Calculated properties

When PbTiBa2O6 (Amm2) is calculated with SevenNet-l3i5 (machine-learned potential), the energy of formation is -2.39 eV per atom.
We ran DFT-LDA on orthorhombic CuGeO3 (Pmma) (-1.5% uniaxial strain along [010]) (remark: not the ground state) and found that its net moment is 0.00 μB per atom.
When ordered Si0.125Ge0.875 (P-4m2) (under 2 GPa) is calculated with HSE, the change in volume is -2.457 %.
We ran PET-OMat-S (machine-learned potential) on MoTi2Al (Fm-3m) (on the lattice of MoMn2Al) (remark: without LO-TO splitting) and found that its top optical phonon is 445 cm⁻¹.
When Pt2TaMg (P4/mmm) is calculated with r²SCAN, the elastic Debye temperature is 323.7 K.
When BaPbHf2O6 (Cm) is calculated with HISS, the mean electron mass is 0.56 electron masses.
We ran r²SCAN on Ga2Al4P5As (P3m1) and found that its mean electron mass is 0.35 electron masses.
When CuPdCaGe2 (I-4m2) is calculated with r²SCAN, the resistivity at 300 K is 19.3 μΩ cm.
We ran HSE on IrPt4 (I4/m) (+2% uniaxial strain along [110], other dimensions held) and found that its theoretical band gap is 0.00 eV.
When Sc2TiGaC (P4/mmm) is calculated with MACE-MPA-0 (machine-learned potential) (remark: without LO-TO splitting), the top optical phonon is 447 cm⁻¹.
We ran GGA-PBEsol on AuKSe2 (P4/mbm) (ε_biax = -3% in the (100) plane) (remark: without LO-TO splitting) and found that its top optical phonon is 234 cm⁻¹. Experimentally, unstrained AuKSe2 (P4/mbm) has a highest zone-centre phonon of 231 cm⁻¹ (far-infrared absorption).
We ran HSE on ordered Cs0.25Rb0.75Br2 (Cm) and found that its theoretical band gap is 3.06 eV.